Calculated properties

Formula & Space group & System & Theory & Remark & Computed bandgap [eV] & measured \\
\hline
Hf$_4$BP$_3$ & #221 & pressurized to 6 GPa & HSE06 & - & 0.00 & - \\
Xe & #225 & - & B3LYP & - & 7.62 & Xe (solid): band gap 9.3 eV (direct) \\
Fe$_6$CN$_2$ & #162 & pressurized to 15 GPa & SOGGA & - & 0.00 & - \\
Nb2TaVPb4Sb4 & I4mm & - & LAK & - & 0.00 & - \\
TaW2C & Cmmm & - & sX-LDA & - & 0.00 & - \\
PdIn$_2$Br$_4$Cl$_2$ & #139 & ε = -1.5% along [001], all other strain components zero & HSE06 & - & 0.78 & - \\
Mg4In3Sn & P4/mmm & on the lattice of Mg4In3Ga & HSE06 & - & 0.00 & - \\
Ti$_3$Cu$_2$Ga$_3$ & #189 & - & HSE06 & - & 0.00 & - \\
K$_2$O & #136 & - & PBEsol & - & 0.68 & - \\
CoAu$_7$Si$_2$ & #139 & - & r2SCAN & - & 0.00 & - \\
I6 Na1 Ta1 & C2/m & - & HSE06+D3 & - & 1.78 & - \\
Ga$_2$AlAs$_3$ & #36 & Cmc21 configuration, 33% heteroatomic pairs & r2SCAN & - & 1.36 & - \\
Na$_2$ZnBr$_4$ & #65 & biaxially strained by +1% in the (001) plane & HSE06 & - & 4.46 & - \\
GeSe$_2$ & #166 & in the HfSe$_2$ lattice & r2SCAN+D3(BJ) & - & 0.00 & unstrained GeSe2 (P21/c): band gap 2.74 eV (at an unstated temperature) \\
NaScO$_2$ & #166 & in the NaYbO$_2$ lattice & HSE06 & doubtful: two programs disagree under PBEsol & 5.72 & - \\
Lu5CSe4 & I4/m & - & HSE06 & - & 0.00 & - \\
Mg3Y3RhAgCu & P-6 & - & MN12-SX & - & 0.00 & - \\
Fr2NiH4 & I4/mmm & - & DD-RSH-CAM & - & 4.88 & - \\
LaZrN$_2$ & #166 & ε$_{biax}$ = +2.25% in the (0001) plane, all other strains zero & rev-vdW-DF2 & - & 0.00 & - \\
Mn$_2$RuAuSb$_2$ & #115 & +1% axial strain in the [110] direction & PBEsol+SOC & - & 0.00 & - \\
Zr$_2$Ni$_{12}$Si$_7$ & #147 & ε$_{biax}$ = -3.6% in the (11$\bar{2}$0) plane, all other strains zero & HSEsol & - & 0.00 & - \\
ScGe$_2$SbTe$_5$ & #156 & biaxially strained by -2% in the (0001) plane & LDA & - & 0.43 & - \\
MgAu$_2$F$_8$ & #97 & - & LDA & - & 1.62 & - \\
Sr6TaSe8 & Fm-3m & - & SOGGA & - & 0.00 & - \\
BaYLiSSe$_2$ & #63 & - & AM05 & - & 1.54 & - \\
CrO & #189 & - & TASK & not the ground state & 0.00 & - \\
V4ZrS10 & P-3m1 & - & r2SCAN+rVV10 & - & 0.00 & - \\
YSCl & #59 & - & MGGAC & - & 3.78 & - \\
GeSi$_7$C$_2$ & #44 & strained +1.5% in shear between [010] and [001] & HSE12s & - & 0.00 & - \\
LiAg$_2$TaSe$_4$ & #82 & ε = -4.5% along [100], all other strain components zero & r2SCAN & - & 1.39 & - \\
InSbF6 & C2/m & +3% uniaxial strain along [100] & B3LYP & - & 4.51 & - \\
Sc$_4$C$_2$SbAs & #187 & biaxially strained by +1% in the (11$\bar{2}$0) plane & vdW-DF3-opt2 & - & 0.00 & - \\